Calculated properties

Formula & Space group & Method & Bulk modulus [GPa] & expt. \\
\hline
AlTa2O6 & P42/mnm & r2SCAN+rVV10 & 263 & - \\
orthorhombic IrTa & Pmma & r2SCAN & 292 & - \\
monoclinic Al$_{2}$MgSiN$_{4}$ & Pc & r2SCAN & 199 & - \\
hexagonal Re$_{4}$CN & P-6m2 & r2SCAN & 423 & - \\
CaSc3O2N2 & Cmmm & r2SCAN & 182 & - \\
CuSbTe2 & P63mc & r2SCAN & 54 & - \\
RaPtBi & P-6m2 & r2SCAN+rVV10 & 56 & - \\
L12-ordered AgCu$_{3}$ & - & r2SCAN & 143 & - \\
Mo4Te5Se3 & Cm & r2SCAN+rVV10 & 40 & - \\
rhombohedral W$_{4}$ZrY$_{7}$N$_{16}$ & R-3m & r2SCAN & 188 & - \\
2H-CuGaO2 & P63/mmc & r2SCAN+U & 172 & CuGaO2 (delafossite, R-3m): bulk modulus 202 GPa (powder) \\
triclinic BiMnO$_{5}$P & P-1 & r2SCAN+U & 68 & - \\
orthorhombic TaOF$_{3}$ & Immm & r2SCAN+rVV10 & 86 & - \\
CsZnBi₂ & No. 139 & r2SCAN & 24 & - \\
monoclinic MnMgF$_{4}$ & P2/c & r2SCAN+U & 93 & - \\
Y5C3 & R-3m & r2SCAN & 62 & - \\